Simulation summary

(100) Al$_6$Co$_5$ surface (Immm, No. 71), no spin / PBEsol / surface energy 2.26 J m⁻²
Sn$_3$Ca$_2$O$_8$ (C2/m, No. 12) / a hybrid's calculation of manganese's light (HSE06 ΔSCF on r2SCAN+U's structure, scaled to measurement) / Mn²⁺ emission energy 2.028 eV
(010) Bi$_4$Ba$_8$O$_{17}$ surface (Cm, No. 8) / r2SCAN / surface energy 0.68 J m⁻²
Bi$_2$PtBa (P4/nmm, No. 129) / r2SCAN+rVV10 / formation energy per atom -0.64 eV/atom
RhZn$_3$Cd$_8$Te$_{12}$ (P1, No. 1) / r2SCAN+rVV10 / D$_{calc}$ 5.86 g/cm^3 / ΔE vs. competing phases 82 meV/atom / E$_{coh}$ per atom 2.58 eV/atom
Lu$_2$Se$_2$S (Immm, No. 71) / G0W0 from r2SCAN / calculated E$_g$ (G0W0) 2.22 eV
(001) Ta$_2$Tb$_2$C$_3$ surface (C2/m, No. 12) / RPBE / N adsorption energy (RPBE) -2.12 eV
(130) GaNb$_4$C$_2$ surface (Cmcm, No. 63), slab: large / r2SCAN / DFT-r2SCAN adsorption energy of atomic hydrogen -1.40 eV
(0001) TaSe$_7$F$_{48}$ surface (R$\bar{3}$, No. 148) / r2SCAN+rVV10 / surface energy 0.09 J m⁻²
Cd$_8$Mg$_7$GeSe$_8$S$_8$ (Cm, No. 8) / HSEsol / cell volume per atom 25.3 Å^3/atom
ordered AuIn$_{0.5}$Ga$_{0.5}$ (P2$_1$/m, No. 11) / r2SCAN / modulus of rigidity (G) 15 GPa / tensile modulus 42 GPa
Nb3Ir (Pm-3n) / r2SCAN / minimum swap energy ΔE$_{swap}$ over pairs of unlike atoms 1.66 eV
(10$\bar{2}$) La$_4$Ba$_3$O$_9$ surface (Cc, No. 9) / r2SCAN / surface energy 0.81 J m⁻²
TaON (I4$_1$md, No. 109) / r2SCAN / D$_{calc}$ 8.93 g/cm^3 / ΔE vs. competing phases 74 meV/atom / E$_{coh}$ per atom 7.30 eV/atom
Ga$_8$Co$_2$Mn (I4/mmm, No. 139) / r2SCAN / bulk elastic modulus 102 GPa
Sb8Te3 (R-3m) / r2SCAN+rVV10 / net magnetization 0.00 μB/atom
wurtz-stannite CdAg$_2$SiS$_4$ / r2SCAN / calculated direct gap E$_g$^dir 1.52 eV [experiment: band gap = 2.56 eV (powder, diffuse reflectance)]
TiGeSi (Cmcm) / r2SCAN+rVV10 / modulus of rigidity (G) 97 GPa / tensile modulus 233 GPa
(110) Cr3Si-type SnMo$_3$ surface / r2SCAN+rVV10 / surface energy 2.68 J m⁻²
YbNi4P2 (P42/mnm) / r2SCAN / bulk elastic modulus 175 GPa
HfZnB$_4$C$_{16}$N$_{16}$ (P$\bar{3}$m1, No. 164) / HSE06 / calculated band gap E$_g$ 0.00 eV
CdLuCsTe$_3$ (Cmcm, No. 63) / r2SCAN / electronic dielectric permittivity ε$_{el}$ (r2SCAN meta-GGA) 6.11
NbFeSe$_3$ (P2$_1$/m, No. 11) / r2SCAN+rVV10 / sliding energy barrier 3.14 meV Å⁻² / sliding energy barrier (higher value if there are two interlayer gaps) 3.14 meV Å⁻²
TaNbN (P3m1) / r2SCAN / net magnetization 0.00 μB/atom
SbSe2 (C2/m) / HSE06 / calculated band gap E$_g$ 1.29 eV
(013) CoHfAs surface (Pnma, No. 62), no spin / r2SCAN / surface energy 1.83 J m⁻²
AlInZnO$_4$ (Imma, No. 74) / HSE06 / calculated band gap E$_g$ 3.87 eV
(0001) Sn$_2$InFe$_3$ surface (P6/mmm, No. 191) / RPBE / O adsorption energy (RPBE) -0.42 eV / DFT-RPBE CO adsorption energy -1.73 eV / RPBE adsorption energy difference ΔE_O − ΔE_CO 1.32 eV
(01$\bar{1}$5) Nb$_2$TaC$_2$ surface (R$\bar{3}$m, No. 166) / r2SCAN (remark: on (01−15), with the saddle 0.24 eV below the gas) / activation barrier E$_a$ for dissociative adsorption of H$_2$(g) calculated with the r2SCAN functional 0 eV
24R-SiC / HSE06 / formation energy per atom -0.28 eV/atom [experiment: SiC (β, cubic, F-43m): formation enthalpy = -65.3 kJ/mol (298 K)]
CsLu2Cu3Se5 (Cmcm) / DD-r2SCANH with spin-orbit coupling / minimum direct energy gap less the fundamental gap with the dielectric-dependent hybrid DD-r²SCANH 0.18 eV
ZrNbCCl (R3m) / r2SCAN / net magnetization 0.00 μB/atom